BEEF-vdW run on Pt4Pd3Si [I4/mmm] finished: average volume per atom = 15.4 Å3/atom
rVV10 run on Ti2SnPtSe8 [P2/m] finished: average volume per atom = 23.8 Å3/atom
r²SCANh run on Br4 Cs1 H2 K1 [No. 97] finished: average volume per atom = 31.8 Å3/atom
GGA-PBEsol run on Ca3 Cd1 F8 [No. 221] finished: average volume per atom = 13.3 Å3/atom
r²SCAN+rVV10 run on Ag1 Al2 Cu1 O4 [No. 187] finished: average volume per atom = 10.4 Å3/atom
PET-OMAD-S (machine-learned potential) run on La2 O2 Te1 [No. 139] finished: average volume per atom = 21.2 Å3/atom [lab value: volume 22.13 Å³/atom (diffraction)]
GGA-PBEsol run on Ag1 Cu2 Pt1 [No. 119] finished: average volume per atom = 13.7 Å3/atom
r²SCAN+rVV10 run on stannite Ag2CdSnSe4 finished: average volume per atom = 27.5 Å3/atom
DFT-LDA run on Be1 Hg1 S2 [No. 115], uniaxial [001] strain of -2.25% finished: average volume per atom = 18.6 Å3/atom
HSE06 hybrid DFT run on Fe6 Ge1 Si2 Sn3 [No. 71] finished: average volume per atom = 12.6 Å3/atom
r²SCAN+D3(BJ) run on Hf1 Se2 Te2 Ti1 [No. 164], uniaxial [11-20] strain of +1% finished: average volume per atom = 26.0 Å3/atom
r²SCAN+SOC run on Mg2 Pb1 S3 [No. 164] finished: average volume per atom = 20.5 Å3/atom
HSE06 hybrid DFT run on F4 Sb1 Tl1 [No. 5], biaxial ε_∥ = -2%, (001) plane finished: average volume per atom = 21.3 Å3/atom [lab value: unstrained F4 Sb1 Tl1 (P21/c): volume 18.04 Å³/atom (diffraction)]
GGA-PBEsol run on Au2 Ti3 [No. 139] finished: average volume per atom = 16.5 Å3/atom
r2SCAN meta-GGA run on Hf1 N4 Ti2 Zr1 [No. 25] finished: average volume per atom = 10.7 Å3/atom
vdW-DF-C09 run on SrMg2H6 [P4/mmm] finished: average volume per atom = 12.7 Å3/atom
r²SCANh run on Mg2PN3 [Cmc21] finished: average volume per atom = 10.7 Å3/atom [lab value: volume 10.87 Å³/atom (diffraction)]
r²SCAN+D3(BJ)-ATM run on Al4 S1 Sb4 Zn1 [No. 160] finished: average volume per atom = 27.3 Å3/atom
PET-MAD-S 1.6 (machine-learned potential) run on Ga5AgS8 [F-43m] finished: average volume per atom = 19.2 Å3/atom
GGA-PBEsol run on Bi1 Cl6 Mg1 Tl1 [No. 149] finished: average volume per atom = 30.3 Å3/atom
AM05 run on Mg2STe [P3m1] finished: average volume per atom = 28.4 Å3/atom
MACE-MPA-0+D3(BJ) (machine-learned potential) run on O2 Sr1 Tl2 [No. 166] (remark: doubtful: it relaxed to a cell whose proportions differ from the given one's by over 8%) finished: average volume per atom = 22.2 Å3/atom
MACE-MPA-0 (machine-learned potential) run on BiAuF6 [Fm-3m] finished: average volume per atom = 21.2 Å3/atom
PET-OMat-S (machine-learned potential) run on Rh3 Ti1 [No. 221] finished: average volume per atom = 14.2 Å3/atom [lab value: volume 13.96 Å³/atom (diffraction)]
PET-MAD-S 1.6 (machine-learned potential) run on C1 Ga1 Zr2 [No. 160] finished: average volume per atom = 17.0 Å3/atom
GGA-PBEsol run on C1 In1 O1 Y1 [No. 166] finished: average volume per atom = 15.4 Å3/atom
PET-OMat-S (machine-learned potential) run on As1 Ba1 Bi1 Sb1 [No. 8] finished: average volume per atom = 35.3 Å3/atom
HSE06 hybrid DFT run on TiCu4ZnAl2 [P4/mmm] finished: average volume per atom = 13.5 Å3/atom
GGA-PBEsol run on In4 Ir1 Ni1 [No. 123] finished: average volume per atom = 20.2 Å3/atom
Stillinger-Weber (force field) run on ordered CdS0.25Te0.75 [No. 38] finished: average volume per atom = 31.5 Å3/atom
GGA-PBEsol run on Mg1 Se1 Te1 Zn1 [No. 160], biaxial ε_∥ = +0.8%, (0001) plane finished: average volume per atom = 27.5 Å3/atom
HSE06 hybrid DFT run on Fe2BiSbO8 [Immm] (remark: not the ground state) finished: average volume per atom = 11.5 Å3/atom